Compound; Space group; Case; experimental value; Functional; Remark; Result
O3-sodium nickel dioxide; R-3m, No. 166; -; NaNiO2 (monoclinic Jahn-Teller distorted layered structure, C2/m): ordered moment = 1 μB (powder, for Ni, neutron diffraction); PBE; -; "density of states within about 0.2 eV of the Fermi level 0.545 states/eV per atom; mean Fermi velocity 1.349 10⁵ m/s; spin polarisation near the Fermi level 99.93 %; largest spin moment on one atom 0.747 μB"
Cd3GaN; Pm-3m, No. 221; -; -; PBEsol; -; "density of states within about 0.2 eV of the Fermi level 0.596 states/eV per atom; shear modulus (Hill average) 12.98 GPa; Young's modulus (Hill average) 36.79 GPa; elastic constant C11 93.65 GPa; elastic constant C12 64.15 GPa; elastic constant C44 11.92 GPa"
LiAgCuSe2; C2/m; -; -; PBE; -; density of states within about 0.2 eV of the Fermi level 0.358 states/eV per atom
Au2Zn; Fd-3m, No. 227; lattice fixed to that of Au2Pb; -; PBE; -; density of states within about 0.2 eV of the Fermi level 0.300 states/eV per atom
Ru2GeSi; P4/mmm; +1% biaxial strain in the (110) plane; -; revTPSS; -; density of states within about 0.2 eV of the Fermi level 0.168 states/eV per atom
AlRh; C2/m, No. 12; -; -; PBE; -; "density of states within about 0.2 eV of the Fermi level 0.507 states/eV per atom; mean Fermi velocity 5.074 10⁵ m/s"
Sr2ZrNbO6; I4/m, No. 87; +1.2% isotropic strain within the (100) plane; -; PBE; -; "density of states within about 0.2 eV of the Fermi level 0.253 states/eV per atom; energy relative to the unstrained cell 3.457 meV/atom; mean in-plane stress, positive in tension 3.366 GPa"
ReWS4; P-6m2, No. 187; -; -; PBE; -; density of states within about 0.2 eV of the Fermi level 0.583 states/eV per atom
SbGaNAs; P3m1, No. 156; -; -; PBEsol; -; density of states within about 0.2 eV of the Fermi level 0.325 states/eV per atom
Heusler Ni2FeSi; Fm-3m, No. 225; -; -; r2SCAN; -; "density of states within about 0.2 eV of the Fermi level 0.543 states/eV per atom; mean Fermi velocity 4.675 10⁵ m/s; spin polarisation near the Fermi level -28.77 %; largest spin moment on one atom 3.013 μB"
Tl4AsF; R-3m, No. 166; -; -; PBEsol; doubtful; density of states within about 0.2 eV of the Fermi level 0.369 states/eV per atom
Au4C3; R-3m, No. 166; -; -; r2SCAN; -; density of states within about 0.2 eV of the Fermi level 0.410 states/eV per atom